Within HSE06, Hf11Ge5O32 (P-4) is found to have a calculated electronic band gap E_g with SOC included of 6.08 eV, a mass per unit volume of 9.18 g/cm³ and a formation energy with respect to competing phases of 27 meV/atom.

Within r2SCAN, sodium lithium telluride (NaLiTe) (P63/mmc) (non-spin-polarized) is found to have a bulk modulus K of 23 GPa.

Mn5H2F8 (P42/mnm) was studied in r2SCAN+U, where its volume equals 12.7 Å³/atom.

lanthanum nickel bromide (La2Ni2Br) (P-6m2) was studied in PBE, where its formation enthalpy equals -0.83 eV/atom.

rubidium copper iron chloride (Rb2CuFeCl6) (R-3m) was studied in r2SCAN+rVV10, where its mass per unit volume equals 3.50 g/cm³, its formation energy with respect to competing phases equals -17 meV/atom and its cohesive energy of the solid equals 3.44 eV/atom.

Within r2SCAN, LaPtSi (Imm2) is found to have a net spin moment of 0.00 Bohr magnetons per atom.

FeI2 (Pnnm) was studied in r2SCAN+U, where its formation enthalpy equals -0.36 eV/atom. In the lab, FeI2 (P-3m1) shows a formation enthalpy of -113 kJ/mol (298 K).

ZrCsAsS (R3m) was studied in HSE06, where its net spin moment equals 0.00 Bohr magnetons per atom.

Eu2OIF (Cmme) was studied in r2SCAN+rVV10, where its volume equals 22.6 Å³/atom.

Within r2SCAN, ReO2 (Pbcn) is found to have a modulus of rigidity of 167.9 GPa and a Young's modulus of 423 GPa.

Within r2SCAN, RbF2 (I4/mmm) is found to have a volume of 19.8 Å³/atom.

plumboselite (Pb3O5Se) was studied in r2SCAN+rVV10, where its volume equals 19.2 Å³/atom. Measurements on Pb3O5Se (Cmc21) find a volume of 18.11 Å³/atom (diffraction).